Calculations on La2Ni4IrGe3 (space group P-4m2) with r2SCAN yield a field gradient's asymmetry (La) of 0.38, a field gradient Vzz (Ir) of 1.87 ×10²¹ V/m² and a field gradient's asymmetry (Ir) of 0.00.
With r2SCAN+SOC, we obtain for Sc2Zr3Fe2 (space group C2/m, monoclinic) a magnetic anisotropy constant of 0.038 MJ/m³ and a magnetic anisotropy energy of 0.017 meV per magnetic atom.
With r2SCAN+rVV10 shifted to the HSE06 gap, we obtain for HgNp(SO4)2 (space group P-3m1, trigonal) a direct absorption at 589 nm of 4.9 per μm.
Calculations on melt-quenched amorphous Fe59Si18P23 with r2SCAN (remark: a learned potential made the glass) yield a Young's modulus of 146.200 GPa.
Calculations on Rb2PdI2Cl4 (space group I4/mmm, tetragonal) with r2SCAN+rVV10 shifted to the HSE06 gap yield a refractive index at 589 nm of 2.23.
Calculations on N(O) in La2MgGeO6 (space group R-3, rhombohedral) (in the growth environment that most promotes this defect) with r2SCAN with HSE06 band edges yield a formation energy with Fermi level at valence band top (charge +2) of 0.23 eV.
With r2SCAN+rVV10, we obtain for Ac4AuS7 (space group C2/m, monoclinic) a field gradient Vzz (Au) of 31.7 ×10²¹ V/m², a field gradient's asymmetry (Au) of 0.88, a quadrupole coupling size (Au) of 419 MHz and a highest NQR line (Au) of 235 MHz.
Calculations on AgMnSnSe4 (space group Imma, orthorhombic) with r2SCAN yield an elastic constant (C66) of 3.7 GPa.
With r2SCAN with HSE06 band edges, we obtain for interstitial Zn in ZnSb2O6 (space group P42/mnm) (in the growth that favours it most) (remark: further charges may be stable) a formation energy with Fermi level in mid gap of -0.59 eV.
With r2SCAN+rVV10, we obtain for a film of aluminum (001) on matlockite-type lanthanum oxychloride (001) a spacing of 3.40 Å.
Calculations on RaFeAsO (space group P4/nmm, tetragonal) with r2SCAN yield a states at the Fermi level per eV per atom of its element (Ra 6d) of 0.10, a states at the Fermi level per eV per atom of its element (Fe 3d) of 0.69, a states at the Fermi level per eV per atom of its element (As 4s) of 0.014, a states at the Fermi level per eV per atom of its element (As 4p) of 0.084 and a states at the Fermi level per eV per atom of its element (O 2p) of 1.67.
Calculations on Mo on the In site (Mo_In) in a-InGaZnO4 (mean across sites) with HSE06 (remark: this method missed its lab check; a learned potential made the glass; only 1 of 6 sites gave a value) yield a vertical level above valence band (charge +2 to +1) of 2.94 eV, a vertical level below conduction band (charge +2 to +1) of -0.44 eV, a vertical level above valence band (charge -1 to 0) of 2.60 eV and a vertical level below conduction band (charge -1 to 0) of 0.18 eV.
Calculations on hole transport in Pb4TiO6 (space group Cc, monoclinic) with r2SCAN+SOC yield a highest power factor over relaxation time (600 K) of 16 ×10¹⁰ W/(m K² s) and a highest power factor over relaxation time (900 K) of 18 ×10¹⁰ W/(m K² s).
Calculations on P-4m2 Si3Ge (112) [diamond structure (110)]/I-42d copper aluminum disulfide (110) with r2SCAN+rVV10 with HSE06 band edges (remark: not checked against measurements) yield a conduction offset (film less substrate) of -0.72 eV.
Calculations on hole transport in Ba(ClO4)2·3H2O (space group P63/m, hexagonal) with r2SCAN+SOC (remark: The holes are so heavy that they may hop rather than move in bands, which the calculation assumes) yield a highest power factor over relaxation time (900 K) of 8.4 ×10¹⁰ W/(m K² s).
When BaV2O5(SeO3) (Pnma) is measured, the band gap is 2.13 eV (powder, UV-vis diffuse reflectance). With evGW0, we obtain for BaV2O5(SeO3) (space group Pnma, orthorhombic) (single point on the r2SCAN geometry) a calculated band gap of 3.93 eV.